First-principles data

Calculations on α-Ti<sub>3</sub>AlC<sub>2</sub> with DFT (LDA) (remark: the same as without the splitting, since it is a metal in LDA) yield a highest Γ-point phonon frequency including LO-TO splitting of 685 cm⁻¹.
Calculations on NaIn(TeO<sub>3</sub>)<sub>2</sub> in Pbca with r²SCAN0 yield a formation energy of -1.4 eV per atom.
Calculations on half-Heusler DyNiSb with HSE06+D3 (remark: 4f levels left out) yield a theoretical E<sub>gap</sub> of 0.5 eV. In the lab, it shows a band gap of 0.13 eV (quoted experiment).
With hybrid DFT (HSE06), we obtain for thortveitite-type Mn<sub>2</sub>P<sub>2</sub>O<sub>7</sub> (after r2SCAN+U structural relaxation) (remark: on the structure from r²SCAN+U, of the electrons alone, at long wavelengths) a n of 1.70 and a n<sub>max</sub> − n<sub>min</sub> of 0.0263. In experiments on it, the refractive index is 1.695 (at 589 nm).
Calculations on zero-dimensional perovskite Cs<sub>4</sub>PbBr<sub>6</sub> in R-3c with DFT-PBEsol (remark: the highest of several in any direction) yield an ω<sub>LO</sub>(Γ) of 128 cm⁻¹.
With r²SCAN+rVV10, we obtain for pyrochlore KOs<sub>2</sub>O<sub>6</sub> a theoretical E<sub>gap</sub> of 0.0 eV. Experiment gives it a band gap of 0 eV (β-pyrochlore, a metal, no gap).
Calculations on hexagonal YAlO<sub>3</sub> (at the r²SCAN equilibrium geometry) with an optimally tuned hybrid with spin-orbit coupling yield a theoretical E<sub>gap</sub> of 6.5 eV.
Calculations on ZnSO4·7H2O in P212121 with B3LYP yield a theoretical E<sub>gap</sub> of 6.7 eV.